DFT results

AcScSeO6 (P312) / optB88-vdW / directionally averaged hole effective mass (harmonic mean): 1.506 m_e
orthorhombic InGa3Sb3As (#25) / SOGGA / lowest Γ-point phonon frequency excluding acoustic modes (imaginary reported as negative): 36.05 1/cm
orthorhombic BaSrMg4Au2Ag2 (#38) / SCAN+rVV10 / N(E) within ~0.4 eV of E_F: 0.494 states/eV per atom / mixing enthalpy with respect to I4mm BaMg2AuAg and I4mm SrMg2AuAg: 4.807 meV per atom
monoclinic francium gold copper selenide (FrAu2CuSe2) (#12), uniaxially strained by -1% along [010] / r2SCAN+D3(BJ)-ATM+SOC / computed band-gap energy: 1.33 eV
Ni2GeO4 (Fd-3m), at 16 GPa / vdW-DF2 / average volume per atom: 10.1 Å^3/atom
monoclinic V-Ni compound V5Ni (#10) / r2SCAN / cell parameter a: 2.998 Å / cell length b: 4.184 Å / lattice constant c: 6.259 Å / ρ_calc: 6.827 g/cm^3 / mean nearest-neighbour distance: 2.505 Å / mean bond length at the Ni site for 8-fold coordination: 2.540 Å
CoNi3In4 (Im-3m) / HSE12 / lowest Γ-point phonon frequency excluding acoustic modes (imaginary reported as negative): 78.47 1/cm
tetragonal Y-Ru-Au compound Y3Ru2Au (#123), under uniaxial strain of +3% in the [100] direction, other dimensions fixed / r2SCAN / N(E) within ~0.2 eV of E_F: 0.525 states/eV per atom / elastic strain energy: 10.36 meV per atom / axial stress under uniaxial loading (tensile positive): 5.175 GPa
orthorhombic Mo-Rh compound MoRh2 (#71) / r2SCAN+rVV10 / N(E) within ~0.2 eV of E_F: 1.017 states/eV per atom / average v_F: 4.047 10⁵ m/s
tetragonal Hf-V-In compound Hf2VIn (#123) / r2SCAN / in-plane ρ_0 × λ (⊥ c): 9.898 10⁻¹⁶ Ω m² / ρλ along the c-axis: 23.73 10⁻¹⁶ Ω m²
pyrite-type SiAs2 (Pa-3) / r2SCAN / average volume per atom: 18.5 Å^3/atom [experimental value: volume = 18.21 Å³/atom (diffraction)]
L12 Ni3Pd (#221) / LDA (remark: without LO-TO splitting) / highest Γ-point phonon frequency: 286 1/cm
HfRhIrSn (F-43m) / LDA / ΔH_f: -0.69 eV atom⁻¹
Ru2IrCuAl2 (F222) / r2SCAN+SOC / average volume per atom: 14.2 Å^3/atom
tetragonal LaPbO2Br (#107) / MACE-MPA-0 (machine-learned potential) / ΔH_f: -2.43 eV atom⁻¹
hexagonal mercury zinc sulfide (HgZn2S3) (#186) / r2SCAN / ρ_calc: 5.491 g/cm^3 / mean nearest-neighbour distance: 2.365 Å / cell parameter a: 3.907 Å / lattice constant c: 19.56 Å / average of the 4 shortest interatomic distances from the Hg site: 2.524 Å